Calculated properties

[vdW-DF-C09] Cd2Hg2S3Te (space group Cm, no. 8): volume = 27.5 Å³/atom
[SevenNet-0 (machine-learned potential)] InGaNSb (space group P3m1) (remark: doubtful: it relaxed to a cell whose proportions differ from the given one's by over 8%): volume = 20.9 Å³/atom
[PET-OMat-S (machine-learned potential)] LaAu4Zn3 (space group P4/mmm): volume = 20.5 Å³/atom
[PBEsol] ZnRh2Ba2 (space group C2/c, no. 15): volume = 23.5 Å³/atom
[PBEsol] Sn3Cu6AuNi2 (space group Imm2, no. 44), at a pressure of 20 GPa: volume = 12.6 Å³/atom
[r2SCAN] Ba2GeSe4 (space group P21/m, no. 11): volume = 31.5 Å³/atom; vs experiment: volume = 30.72 Å³/atom (diffraction)
[B3LYP] LiLuNiSi (space group F-43m): volume = 14.7 Å³/atom
[LDA] ordered Mg0.5Cd0.5Te (space group P-4m2, no. 115): volume = 32.4 Å³/atom
[LDA] bismuth monotelluride (space group Fm-3m, no. 225): volume = 31.8 Å³/atom; vs experiment: volume = 33.85 Å³/atom (diffraction)
[MS-PBEl] GaHgTe2 (space group I4/mcm, no. 140): volume = 28.9 Å³/atom
[MACE-MPA-0 (machine-learned potential)] PtCa2O4 (space group Cmmm, no. 65), at a pressure of 12 GPa: volume = 13.2 Å³/atom
[HSE06+D3(BJ)] C6H4BCl3N2S (space group C2/m, no. 12): volume = 14.1 Å³/atom
[rev-vdW-DF2] SnTi2ZrTe8 (space group P2, no. 3): volume = 29.4 Å³/atom
[PBEsol] AgNi4Se8 (space group F-43m, no. 216), uniaxial [111] strain of +0.8%: volume = 19.7 Å³/atom
[MACE-MPA-0 (machine-learned potential)] Cu4Ni5Ge2Sb (space group P3m1, no. 156) (remark: doubtful: the cells may differ in a second way, such as a distortion that only some of them made, so their differences needn't come from the stated change): volume = 12.6 Å³/atom
[PET-OMat-S+D3(BJ) (machine-learned potential)] yellow mercuric iodide (space group Cmc21, no. 36): volume = 38.9 Å³/atom; vs experiment: volume = 40.75 Å³/atom (diffraction)
[TPSSh] Cs2SnClBr5 (space group I4mm): volume = 39.2 Å³/atom
[MACE-MPA-0 (machine-learned potential)] Bi2BaS6 (space group P-31m, no. 162): volume = 31.1 Å³/atom
[SOGGA] TaYN2O (space group Pmc21, no. 26), at a pressure of 5 GPa: volume = 12.3 Å³/atom
[PBEsol] AgAsSe (space group P21/m, no. 11): volume = 20.2 Å³/atom
[BEEF-vdW] GaMg2SbN4 (space group Pm, no. 6): volume = 13.4 Å³/atom
[PBEsol] PtIr5 (space group P4/mmm, no. 123): volume = 14.2 Å³/atom
[r2SCAN] IrMn2O4 (space group Imma, no. 74), ordered, space group Imma, 46% unlike pairs (remark: not the ground state): volume = 11.2 Å³/atom
[r2SCAN] Co5Ru4 (space group I4/mmm): volume = 12.4 Å³/atom